| Crystal | Space group | measured | Functional | B0 [GPa] |
|---|---|---|---|---|
| ScZr4N5 | I4/m | - | r2SCAN | 255 |
| cubic tin dioxide | Pa3̄ | bulk modulus = 307 GPa (powder, diamond-anvil X-ray diffraction) | r2SCAN | 229 |